DFT results

Q: What does revPBE give for cubic perovskite SnBaO3?
A: The longitudinal sound velocity v_l (polycrystalline) is 5.884 km s⁻¹, the S-wave velocity of the polycrystalline material is 3.598 km s⁻¹ and the Debye temperature from elastic constants is 478.0 K.
Experimentally, it has a longitudinal speed of sound of 6373 m/s (cubic, ceramic, ultrasonic pulse-echo), a transverse speed of sound of 3.82 km/s (polycrystal, 95% dense, 295 K, ultrasonic pulse-echo) and a Debye temperature of 522 K (cubic, ceramic, from elastic constants, about 95% dense, ultrasonic pulse-echo).